Calculated properties

## ordered Sn₀.₂₅Si₀.₇₅ (space group #156), phosphorus-on-tin substitution (P(Sn)), substituted fraction x = 1/9
LDA results
theoretical highest occupied to lowest unoccupied eigenvalue gap: 0.000 eV

## tetragonal SrTiO3 (space group I4/mcm), (100) surface, 5.6 Å film
PBE results
ionization energy: 5.45 eV
observed: SrTiO3 (cubic perovskite, Pm-3m): ionisation energy = 7.5 eV ((001) face, photoelectron spectroscopy)

## AuCuSnBi (112̄0) surface (space group #156), 6.7 Å thick film
PBE results
density of states N(E) averaged over approximately EF ± 0.2 eV: 0.532 states/eV per atom

## ZnPb (space group #221), cadmium-on-zinc substitution (Cd(Zn)), substituted fraction x = 1/16
LAK results
density of states N(E) averaged over approximately EF ± 0.4 eV: 0.435 states/eV per atom

## HfPt₂S₆ (space group #162)
SCAN results
theoretical electronic band gap: 1.34 eV

## InSb3Te6 (space group Cm), sheet, 2 layers
PBE+D3(BJ) results
average nearest-neighbor distance: 2.991 Å
height difference Δz between the highest and lowest atoms: 17.31 Å
average spacing between adjacent layers: 9.969 Å

## ordered SnTe₀.₅S₀.₅Se (space group #10), 2D sheet, 2 ML
PBE+D3(BJ) results
E_vac − EF: 5.35 eV

## PdNiGeSi (space group Pmm2), (110) surface, 9.4 Å film
r2SCAN results
E_vac − EF: 4.74 eV